Calculated properties

compound, symmetry, system, measured, functional, remark, result
tau-Co20Al3B6, -, -, -, "r²SCAN, Reuss's bound at 300 K", -, r2SCAN-calculated K_Reuss at 300 K 212.5 GPa
monoclinic Sr2V3O9, "Cc, No. 9", -, -, "r²SCAN+U, with HSE06's ε∞", -, static dielectric constant 13.4
trigonal Sn2Se3, "P-3m1, No. 164", -, -, optB86b-vdW, -, net magnetization 0.00 Bohr magnetons per atom
orthorhombic YCo3Ni2, "Cmmm, No. 65", -, -, "Meep, on r²SCAN", -, extinction ratio of the wire grid at 365 nm 25.7 dB; wire grid polarizer transmission (365 nm) 68 %
orthorhombic AgCu2PS4, "Pmn21, No. 31", -, -, HSE06, -, enthalpy of formation -0.37 eV/atom
B-type Gd2O3 (20-1) surface, -, -, -, r2SCAN, -, γ_surf 0.87 J/m2
monoclinic CsAsOF4, "P21/c, No. 14", -, -, G0W0 with the Bethe-Salpeter equation (from r²SCAN), -, theoretical optical gap E_opt from G_0W_0 plus the Bethe-Salpeter equation 6.28 eV; lowest direct exciton energy (G0W0+BSE) 6.31 eV; theoretical exciton binding energy E_b accounted for in the optical band gap 2.34 eV
α-GaF3, -, -, formation enthalpy -1163 kJ/mol (298 K), r²SCAN+rVV10, -, enthalpy of formation -2.93 eV/atom
hexagonal Th5CSb3, "P63/mcm, No. 193", -, -, "r²SCAN, from the optical spectrum", -, free-carrier plasma frequency ω_p 3.02 eV
monoclinic Pd6Ag3Sn, "P2/m, No. 10", temperature: 300, -, r2SCAN, -, "four-phonon contribution to the total scattering rate of heat-carrying phonons at 300 K (BTE, r2SCAN) 10.7 %; phonon mean free path at 50% cumulative lattice thermal conductivity at 300 K (BTE, r2SCAN) 5.2 nm"
R-Nb2O5, "C2/m, No. 12", -, "highest zone-centre phonon 995 cm⁻¹ (N, 298 K)", r²SCANh, without LO-TO splitting, highest Γ-point phonon frequency 840 cm⁻¹
monoclinic W17O47, "P2/m, No. 10", -, volume 13.41 Å³/atom (diffraction), r²SCAN+U, -, volume 13.6 Å³ per atom
cubic MgTe, "F-43m, No. 216", temperature: 300, -, "Boltzmann equation in PET-MAD, on a structure that the potential relaxed and DFT didn't", -, "relative coherence contribution to the lattice thermal conductivity at 300 K (BTE, machine-learned potential) 1.02 %; relative weight of the four-phonon channel in the scattering of phonons that carry heat, from MLIP-based Boltzmann transport at 300 K 20.2 %; phonon mean free path at 50% cumulative lattice thermal conductivity at 300 K (BTE, machine-learning potential) 166.9 nm; κ_lat (a axis, 300 K, MLIP-BTE) 16.90 W/m-K; lattice thermal conductivity along the b axis at 300 K from the Boltzmann transport equation with a machine-learning potential 16.90 W/m-K; MLIP-based BTE lattice thermal conductivity along c at 300 K 16.90 W/m-K"
monoclinic Sc4O4SeS2 (100) surface, "Pc, No. 7", -, -, r2SCAN, -, γ_surf 0.72 J/m2
BeZnSi2P4, I-4, "temperature: 300, grain: 20, mass of: P, mass: 74.9", -, "Boltzmann equation in r²SCAN, with P's mass set to 74.9", -, "orientation-averaged phonon thermal conductivity at 300 K from the Boltzmann transport equation using r²SCAN and a modified mass for one element 49.02 W/m-K; phonon thermal conductivity κ_ph in the highest-κ direction at 300 K, from the Boltzmann equation with r2SCAN and a modified mass for one element 49.73 W/m-K; minimum over directions of the lattice thermal conductivity κ_l at 300 K from r2SCAN Boltzmann transport with mass substitution on one element 47.61 W/m-K; lattice thermal conductivity anisotropy κ_max/κ_min at 300 K with one element's mass changed (BTE, r2SCAN) 1.04; isotopically pure average lattice thermal conductivity at 300 K (r2SCAN, BTE, one element's mass changed) 51.09 W/m-K; mean relative phonon linewidth at 300 K (BTE, r2SCAN, one element's mass changed) 0.37 %"
NaCl-type SnTe, -, -, volume 31.55 Å³/atom (diffraction), r²SCAN+rVV10, -, volume 31.9 Å³ per atom
LiTa3O8, C2/c, -, -, r²SCAN+rVV10, -, maximum acousto-optic figure of merit M_2 for longitudinal waves 3.71 10⁻¹⁵ s³/kg; maximum n⁷p²/(ρv) for Brillouin scattering 194 10⁻⁹ m² s/kg; mean refractive index change per unit pressure 2.87 10⁻³ per GPa; largest stress-optical coefficient 8.57 per TPa
orthorhombic Ca3Ni2Sn7, "Cmmm, No. 65", "wavelength: 555, thickness: 200", -, "PBEsol, for the best-conducting or the mean polarisation", above a zero of ε1 at 2.09 eV that is too damped to count, lowest plasmon resonance energy (max-conductivity or avg. polarization) 13.54 eV
RbNbO3, P4mm, -, -, r2SCAN, -, enthalpy of formation -2.72 eV/atom
tetragonal TmCo2Ge2, "I4/mmm, No. 139", -, -, PBEsol, -, volume 14.9 Å³ per atom
tetragonal YIr3P (101) surface, "I4mm, No. 107", -, -, r2SCAN, -, γ_surf 1.99 J/m2
rhombohedral Ir3Au2 (01-12) surface, "R-3m, No. 166", -, -, r2SCAN, -, E_vac − E_F 5.30 eV
Zr3C2, R-3m, -, -, r²SCAN+rVV10, -, D_calc 6.34 g/cc; energy above the lowest-energy combination of other phases 32 meV atom⁻¹; cohesive energy 7.54 eV/atom; DOS(E_F) 0.43 per eV per atom
Ba2CoO3, Immm, -, -, r²SCAN+rVV10, -, volume 17.1 Å³ per atom